crystal  symmetry  system  theory  remark  theoretical energy band gap [eV]  measured
PbTiBa2O6  P4/mmm, No. 123  pressurized to 4 GPa  DFT-PBEsol  -  0.26  -
ordered Ge2.5Si0.5N4  R-3m, No. 166  ε_biax = -1.6% in the (0001) plane  PBE0@PBE  -  4.14  -
ordered Sn0.125Ge0.875Te  Cm, No. 8  -  PBE0@PBE  -  1.40  -
GeS  -  free-standing 2D crystal, isotropic in-plane strain of -1.2%  DFT-PBE  doubtful: it relaxed to a cell whose proportions differ from the given one's by over 8%  1.51  -
YAgCs2Cl6  Fm-3m, No. 225  ε_biax = +1% in the (001) plane  DFT-PBEsol  -  3.59  -
AlGaIn2S6  P-6m2, No. 187  -  DFT-PBE  -  0.39  -
Be4HgTe5  I-4, No. 82  -  HSE06@PBE  -  2.54  -
K  Im-3m  -  vdW-DF  -  0.00  band gap = 0 eV (a metal, no gap)
AsCl3  P212121  -3% uniaxial strain along [001], other dimensions held  HSE06@PBE  -  4.83  -
cuprite (Cu2O)  -  pressurized to 3 GPa  GW (G₀W₀@PBEsol)  -  1.22  Cu2O (Pn-3m) at ambient pressure: band gap = 2.0 eV (bulk)
KCdSb  P4/nmm  -3% biaxial strain in the (001) plane  B3LYP  -  0.91  -
Bi3SbSeTe5  Pm, No. 6  ε_[100] = -0.8%, uniaxial  PBE0@PBE  -  1.05  -